r2SCAN+rVV10 gives AgHgTeCl (P4/nmm) a density ρ of 6.43 g/cm³, a signed distance to the hull of all other phases (positive above) of 126 meV per atom and an atomisation energy per atom of 2.26 eV atom⁻¹.

r2SCAN predicts that ThAuSi (P-6m2) has a volume of 22 Å³ per atom. Experimentally, ThAuSi (P-6m2) has a volume of 21.81 Å³/atom (diffraction).